ThTe2I2 (C2/m): calculated and measured properties

Volume. Calculations give 41.34 Å³/atom with PET-MAD-S 1.6+D3(BJ) (machine-learned potential), 38.43 Å³/atom with PET-OMat-S+D3(BJ) (machine-learned potential), 39.51 Å³/atom with rev-vdW-DF2, 40.98 Å³/atom with r2SCAN+D4, 39.02 Å³/atom with vdW-DF3-opt2, 40.43 Å³/atom with r2SCAN+D3(BJ), 40.32 Å³/atom with rVV10 and 40.1 Å³/atom with r2SCAN+rVV10. Experiment gives 39.44 Å³/atom (diffraction).